DFT results

DFT (LDA) run on CdMgAl4O8 in No. 216 finished: formation energy = -3.11 eV/atom
DFT-r2SCAN run on HfSSe in No. 8, free-standing 2D crystal, 1L nanosheet (remark: doubtful: it includes the strain energy of another functional's geometry) finished: formation energy = -1.68 eV/atom
DFT-PBEsol run on ZrTiSi2 in No. 31 (remark: doubtful: it includes the strain energy of another functional's geometry) finished: formation energy = -0.92 eV/atom
DFT-PBEsol run on CdHg3S4 in No. 215 finished: formation energy = -0.40 eV/atom
DFT (LDA) run on CoPdSi2 in No. 4 (remark: doubtful: it includes the strain energy of another functional's geometry) finished: formation energy = -0.53 eV/atom
WC run on spinel ZnRh2O4 (remark: doubtful: it includes the strain energy of another functional's geometry) finished: formation energy = -0.91 eV/atom
revPBE run on Ga3As2Sb in Imm2 finished: formation energy = -0.29 eV/atom
PET-OMAD-S (machine-learned potential) run on MoReS4 in No. 12 (remark: doubtful: it includes the strain energy of another functional's geometry) finished: formation energy = -0.69 eV/atom
DFT-PBE run on HfTa3O8 in C2/m (remark: doubtful: it includes the strain energy of another functional's geometry) finished: formation energy = -2.72 eV/atom
DFT-PBEsol run on β-SnF2 in No. 19 finished: formation energy = -2.24 eV/atom; vs experimental value: SnF2 (C2/c): formation enthalpy -648.5 kJ/mol (298.15 K)
DFT (LDA) run on HfZr3Si3Ge in Pm (remark: doubtful: it includes the strain energy of another functional's geometry) finished: formation energy = -0.95 eV/atom
PBE+D3(BJ) run on SnSiO4 in I41/amd (remark: doubtful: it includes the strain energy of another functional's geometry) finished: formation energy = -2.18 eV/atom
PET-OMAD-S+D3(BJ) (machine-learned potential) run on MgZn2S2Se in No. 156 finished: formation energy = -0.97 eV/atom
PET-OMAD-S (machine-learned potential) run on Mg2Cd2SeTe3 in No. 8 finished: formation energy = -0.66 eV/atom
DFT-r2SCAN run on IrCoGeSi in No. 4 (remark: doubtful: it includes the strain energy of another functional's geometry) finished: formation energy = -0.27 eV/atom
DFT-r2SCAN run on Hf4ZrTi2IrSi8 in No. 6 finished: formation energy = -0.74 eV/atom
DFT-r2SCAN run on Ag4Zn2Si2S5O3 in No. 1 finished: formation energy = -0.99 eV/atom
PBEsol+D3(BJ) run on cubic GaN (remark: doubtful: it includes the strain energy of another functional's geometry) finished: formation energy = -0.81 eV/atom; vs experimental value: GaN (P63mc): formation enthalpy -160 kJ/mol, or -0.85 eV/atom
DFT-r2SCAN run on Hf3ZrNbC3N2 in No. 44 finished: formation energy = -1.43 eV/atom
DFT-PBE run on AgO4I in I-42m (remark: doubtful) finished: formation energy = -0.10 eV/atom
DFT-PBEsol run on Al4As3P in P-43m finished: formation energy = -0.47 eV/atom
DFT-PBE run on Mg2TiSnO6 in R3 (remark: doubtful: it includes the strain energy of another functional's geometry) finished: formation energy = -2.51 eV/atom
revTPSS run on Mg3CdO4 in No. 221 (remark: doubtful: it includes the strain energy of another functional's geometry) finished: formation energy = -2.23 eV/atom
SevenNet-0 (machine-learned potential) run on orthorhombic ZnSb in No. 61 finished: formation energy = -0.02 eV/atom; vs experimental value: formation enthalpy -3.6 kcal/mol (298 K)
DFT-r2SCAN run on phi-AgIn2 in No. 140 (remark: doubtful: it includes the strain energy of another functional's geometry) finished: formation energy = -0.03 eV/atom
PET-MAD-S 1.6+D3(BJ) (machine-learned potential) run on HfPtS4, sheet finished: formation energy = -1.10 eV/atom
DFT-PBE run on Mg2Y Laves phase (remark: doubtful: it includes the strain energy of another functional's geometry) finished: formation energy = -0.10 eV/atom; vs experimental value: formation enthalpy -36.01 kJ/mol (calorimetry)
DFT-PBEsol run on NaAgPtH4 in No. 119 finished: formation energy = -0.13 eV/atom
DFT-PBE run on HfZrS3Te in No. 8 (remark: doubtful: it includes the strain energy of another functional's geometry) finished: formation energy = -1.37 eV/atom
DFT-PBEsol run on Cs4Br3Cl in No. 229 finished: formation energy = -1.92 eV/atom
DFT-r2SCAN run on AuCuSn2 in P-6m2 finished: formation energy = -0.08 eV/atom
PET-MAD-S 1.6 (machine-learned potential) run on Bi2Sb2As3Br3 in No. 8 (remark: doubtful: it includes the strain energy of another functional's geometry) finished: formation energy = -0.20 eV/atom